compound; space group; system; method; result; observed
Li2CoF4; C2/m; -; derived from r2SCAN+U and from harmonic phonons (PBEsol); volumetric heat capacity at 298 K (PBEsol, harmonic approximation) 3.29 MJ/(m³·K); -
Ca2Cu2P2H; P-6m2; -; anisotropic Eliashberg theory in PBEsol; anisotropic Eliashberg Tc 0.0 K; -
Pd2CuH2; I4/mmm; -; isotropic Eliashberg theory in r2SCAN; superconducting transition temperature from isotropic Eliashberg theory 4.6 K; -
TlLaCdSe3; Cmcm; -; r²SCAN; computed E_gap 2.18 eV; -
LiTeF5; I4; wavelength: 532; crystal optics for second-harmonic generation (r2SCAN's bands, shifted to HSE06's gap); "birefringence Δn at 532 nm 0.076; minimum phase-matchable wavelength 228 nm"; -
wurtzite InN; P63mc; -; r2SCAN+rVV10; cell volume per atom 15.5 Å³/atom; volume = 15.39 Å³/atom (diffraction)
Cd4B6O13; I-43m; temperature: 300; r²SCAN; four-phonon contribution to the total scattering rate of heat-carrying phonons at 300 K (BTE, r2SCAN) 7 %; -
ThAuBi; P-6m2; -; r2SCAN+rVV10; E_f -0.47 eV/atom; -
LuNbO4; I4_1/amd; -; r2SCAN, of the electrons alone, at long wavelengths; "refraction index 1.972; n_max − n_min 0.139"; -
InSnSeCl; Pmn21; -; r²SCAN; "maximum eigenvalue of the hole effective-mass tensor 1.94 mₑ; energy separation between the highest and second-highest valence bands at the VBM k-point 0.43 eV; minimum energy separation to the next conduction band for states near the CBM 0.63 eV; smallest energy separation to the next band among states near the valence band maximum 0.10 eV; average in-plane hole effective mass (r2SCAN) 0.14 mₑ"; -
Li10Hf2MoN8; P2_1; -; r2SCAN, averaged at 300 K; mean hole effective mass mh* 0.75 mₑ; -
KBiOCl2; Cmcm; -; G0W0 with spin-orbit coupling; computed E_gap 5.47 eV; -